AM05 run on GaB3P4 in P-43m finished: Poisson's ratio (Hill average) = 0.180, Vickers hardness (empirical estimate) = 16.91 GPa, longitudinal speed of sound in a polycrystal = 9.163 km/s, transverse speed of sound in a polycrystal = 5.722 km/s, elastic Debye temperature = 784.0 K
GGA-PBEsol run on zinc-blende SnC in F-43m finished: Poisson's ratio (Hill average) = 0.232, Vickers hardness (empirical estimate) = 13.26 GPa, longitudinal speed of sound in a polycrystal = 6.078 km/s, transverse speed of sound in a polycrystal = 3.592 km/s, elastic Debye temperature = 470.7 K
GGA-PBEsol run on SnOS in P213, No. 198 finished: Poisson's ratio (Hill average) = 0.416, longitudinal speed of sound in a polycrystal = 4.767 km/s, transverse speed of sound in a polycrystal = 1.804 km/s, elastic Debye temperature = 243.5 K
GGA-PBE run on cubic Laves phase lanthanum dialuminide finished: Poisson's ratio (Hill average) = 0.217, longitudinal speed of sound in a polycrystal = 5.232 km/s, transverse speed of sound in a polycrystal = 3.145 km/s, elastic Debye temperature = 366.8 K; vs measured: Debye temperature 352 K (calorimetric, low-temperature heat capacity)
GGA-PBEsol run on pyrochlore lutetium dititanate finished: Poisson's ratio (Hill average) = 0.280, longitudinal speed of sound in a polycrystal = 6.799 km/s, transverse speed of sound in a polycrystal = 3.759 km/s, elastic Debye temperature = 556.7 K
RPBE run on Li6CdCl8 in Fm-3m finished: Poisson's ratio (Hill average) = 0.238, longitudinal speed of sound in a polycrystal = 4.007 km/s, transverse speed of sound in a polycrystal = 2.351 km/s, elastic Debye temperature = 282.8 K
PW91 run on SrI2 in Fm-3m finished: Poisson's ratio (Hill average) = 0.357, longitudinal speed of sound in a polycrystal = 2.818 km/s, transverse speed of sound in a polycrystal = 1.327 km/s, elastic Debye temperature = 126.3 K
GGA-PBE run on Zr4CN3 in Pm-3m, No. 221 finished: Poisson's ratio (Hill average) = 0.232, longitudinal speed of sound in a polycrystal = 8.056 km/s, transverse speed of sound in a polycrystal = 4.757 km/s, elastic Debye temperature = 678.6 K
GGA-PBEsol run on half-Heusler niobium iron antimonide finished: Poisson's ratio (Hill average) = 0.293, longitudinal speed of sound in a polycrystal = 5.856 km/s, transverse speed of sound in a polycrystal = 3.170 km/s, elastic Debye temperature = 409.6 K; vs measured: Debye temperature 375 K (polycrystal, calorimetric, C/T vs T² fit below 11 K)
r²SCAN run on half-Heusler ScAuSn in F-43m, No. 216 finished: Poisson's ratio (Hill average) = 0.284, longitudinal speed of sound in a polycrystal = 4.362 km/s, transverse speed of sound in a polycrystal = 2.394 km/s, elastic Debye temperature = 281.2 K
GGA-PBE run on rock-salt lithium bromide finished: Poisson's ratio (Hill average) = 0.219, longitudinal speed of sound in a polycrystal = 3.789 km/s, transverse speed of sound in a polycrystal = 2.274 km/s, elastic Debye temperature = 271.0 K; vs measured: Poisson's ratio 0.267 (single crystal, 300 K), longitudinal speed of sound 3.62 km/s (at 298 K), transverse speed of sound 2.059 km/s (rock salt, 300 K, Hill average of single-crystal elastic constants, ultrasonic pulse), Debye temperature 340 K (from measurements near half the Debye temperature)
revPBE run on δ-H4NBr finished: Poisson's ratio (Hill average) = 0.280, longitudinal speed of sound in a polycrystal = 3.405 km/s, transverse speed of sound in a polycrystal = 1.881 km/s, elastic Debye temperature = 274.1 K; vs measured: H4NBr (solid, Pm-3m): Debye temperature 177 K (from elastic constants)
GGA-PBEsol run on BaSrNb2O6 in Fm-3m finished: Poisson's ratio (Hill average) = 0.291, longitudinal speed of sound in a polycrystal = 6.988 km/s, transverse speed of sound in a polycrystal = 3.795 km/s, elastic Debye temperature = 532.8 K
LDA run on Rb2Te in Fm-3m, on the lattice of K2Te finished: Poisson's ratio (Hill average) = 0.424, longitudinal speed of sound in a polycrystal = 2.808 km/s, transverse speed of sound in a polycrystal = 1.021 km/s, elastic Debye temperature = 99.55 K
GGA-PBEsol run on KI in Fm-3m finished: Poisson's ratio (Hill average) = 0.285, longitudinal speed of sound in a polycrystal = 2.527 km/s, transverse speed of sound in a polycrystal = 1.386 km/s, elastic Debye temperature = 131.3 K; vs measured: Poisson's ratio 0.29 (polycrystal, 298 K), longitudinal speed of sound 2.498 km/s (rock salt, single crystal, 300 K, Hill average of single-crystal constants, ultrasonic pulse), transverse speed of sound 1.371 km/s (NaCl structure, polycrystal, derived from elastic constants and density, VRH average), Debye temperature 130.8 K (NaCl structure, 0 K, from elastic constants, low-temperature limit)
GGA-PBEsol run on Ca3AsBr3 in Pm-3m, No. 221, on the lattice of Ca3AsCl3 finished: Poisson's ratio (Hill average) = 0.272, longitudinal speed of sound in a polycrystal = 4.884 km/s, transverse speed of sound in a polycrystal = 2.733 km/s, elastic Debye temperature = 304.4 K
PBEsol+D3(BJ) run on ordered Mg0.75Zn0.25O in Pm-3m, No. 221 finished: Poisson's ratio (Hill average) = 0.225, longitudinal speed of sound in a polycrystal = 8.587 km/s, transverse speed of sound in a polycrystal = 5.118 km/s, elastic Debye temperature = 804.6 K
GGA-PBE run on α-caesium chloride in Pm-3m, No. 221 finished: Poisson's ratio (Hill average) = 0.303, longitudinal speed of sound in a polycrystal = 2.895 km/s, transverse speed of sound in a polycrystal = 1.538 km/s, elastic Debye temperature = 156.5 K; vs measured: Poisson's ratio 0.265 (CsCl type, 286 K, Hill average from single-crystal constants, ultrasonic pulse), longitudinal speed of sound 2.82 km/s (CsCl type, 286 K, Hill average from single-crystal constants, ultrasonic pulse), transverse speed of sound 1.586 km/s (CsCl type, 298 K, Hill average from single-crystal constants, ultrasonic pulse), Debye temperature 175 K (from measurements near half the Debye temperature)
GGA-PBE run on double perovskite cesium sodium yttrium fluoride finished: Poisson's ratio (Hill average) = 0.276, longitudinal speed of sound in a polycrystal = 3.534 km/s, transverse speed of sound in a polycrystal = 1.965 km/s, elastic Debye temperature = 242.4 K
LDA run on 3C-carborundum in F-43m, No. 216 finished: Poisson's ratio (Hill average) = 0.171, Vickers hardness (empirical estimate) = 29.00 GPa, longitudinal speed of sound in a polycrystal = 12.18 km/s, transverse speed of sound in a polycrystal = 7.678 km/s, elastic Debye temperature = 1159 K; vs measured: Poisson's ratio 0.16 (beta, ceramic, sintered, about 93% dense), microindentation hardness 25.5 GPa (β), longitudinal speed of sound 11.2 km/s (cubic), Debye temperature 1200 K (3C, quoted as acoustic-phonon Debye temperature, approximate); SiC (phase not stated): transverse speed of sound 7750 m/s (ceramic, ultrasonic pulse-echo)
GGA-PBEsol run on silver monobromide in Fm-3m, No. 225, on the lattice of AgCl finished: Poisson's ratio (Hill average) = 0.438; vs measured: unstrained AgBr (NaCl type, Fm-3m): Poisson's ratio 0.397 (polycrystal, Voigt average from single-crystal elastic constants)
GGA-PBEsol run on cubic lead(II) zirconate in Pm-3m, No. 221 finished: Poisson's ratio (Hill average) = 0.291, longitudinal speed of sound in a polycrystal = 5.872 km/s, transverse speed of sound in a polycrystal = 3.187 km/s, elastic Debye temperature = 437.2 K
GFN1-xTB (tight binding) run on diamond-cubic germanium in Fd-3m, No. 227 finished: Poisson's ratio (Hill average) = 0.296, Vickers hardness (empirical estimate) = 4.948 GPa, longitudinal speed of sound in a polycrystal = 4.782 km/s, transverse speed of sound in a polycrystal = 2.574 km/s, elastic Debye temperature = 295.0 K; vs measured: Poisson's ratio 0.278 (diamond cubic, 125 to 375 K), Knoop hardness 800 kgf/mm² (diamond, 298 K), longitudinal speed of sound 5.41 km/s, transverse speed of sound 3.1 km/s (293 K), Debye temperature 370 K (diamond, 0 K)
GGA-PBE run on fcc iridium in Fm-3m, No. 225 (remark: doubtful) finished: Poisson's ratio (Hill average) = 0.235, longitudinal speed of sound in a polycrystal = 5.425 km/s; vs measured: Poisson's ratio 0.26, longitudinal speed of sound 5.38 km/s (298 K)
revTPSS run on cubic lead hafnium oxide, at 5 GPa finished: Poisson's ratio (Hill average) = 0.289, longitudinal speed of sound in a polycrystal = 5.590 km/s, transverse speed of sound in a polycrystal = 3.045 km/s, elastic Debye temperature = 423.6 K
GGA-PBEsol run on cubic barium metastannate, started as Pm-3m finished: Poisson's ratio (Hill average) = 0.234, longitudinal speed of sound in a polycrystal = 6.238 km/s, transverse speed of sound in a polycrystal = 3.676 km/s, elastic Debye temperature = 501.8 K; vs measured: Poisson's ratio 0.22 (cubic, ceramic, 298 K, about 95% dense, derived from measured E and G), longitudinal speed of sound 6150 m/s (cubic perovskite), transverse speed of sound 3814 m/s (cubic, ceramic, about 95% dense, ultrasonic pulse-echo), Debye temperature 522 K (cubic, ceramic, from elastic constants)
PBEsol+D3 run on half-Heusler lithium zinc phosphide finished: Poisson's ratio (Hill average) = 0.197, longitudinal speed of sound in a polycrystal = 6.107 km/s, transverse speed of sound in a polycrystal = 3.751 km/s, elastic Debye temperature = 501.1 K
rSCAN run on rock-salt barium monosulfide in Fm-3m, No. 225 finished: Poisson's ratio (Hill average) = 0.251, longitudinal speed of sound in a polycrystal = 4.353 km/s, transverse speed of sound in a polycrystal = 2.510 km/s, elastic Debye temperature = 257.5 K
r²SCAN run on InTiO3 in Pm-3m, No. 221 finished: Poisson's ratio (Hill average) = 0.325, longitudinal speed of sound in a polycrystal = 7.057 km/s, transverse speed of sound in a polycrystal = 3.593 km/s, elastic Debye temperature = 528.1 K
GGA-PBEsol run on YPt2 in Fd-3m, No. 227 finished: Poisson's ratio (Hill average) = 0.295, longitudinal speed of sound in a polycrystal = 4.553 km/s, transverse speed of sound in a polycrystal = 2.454 km/s, elastic Debye temperature = 310.0 K
r²SCAN run on cubic perovskite CaNbO3 finished: Poisson's ratio (Hill average) = 0.339, longitudinal speed of sound in a polycrystal = 7.809 km/s, transverse speed of sound in a polycrystal = 3.858 km/s, elastic Debye temperature = 551.6 K
PBE+D3(BJ) run on zinc-blende cadmium(II) telluride finished: Poisson's ratio (Hill average) = 0.359, longitudinal speed of sound in a polycrystal = 3.143 km/s, transverse speed of sound in a polycrystal = 1.472 km/s, elastic Debye temperature = 151.4 K; vs measured: Poisson's ratio 0.41 (zincblende), longitudinal speed of sound 3.4 km/s (zincblende, 300 K), transverse speed of sound 1.7 km/s (zincblende, 300 K), Debye temperature 158 K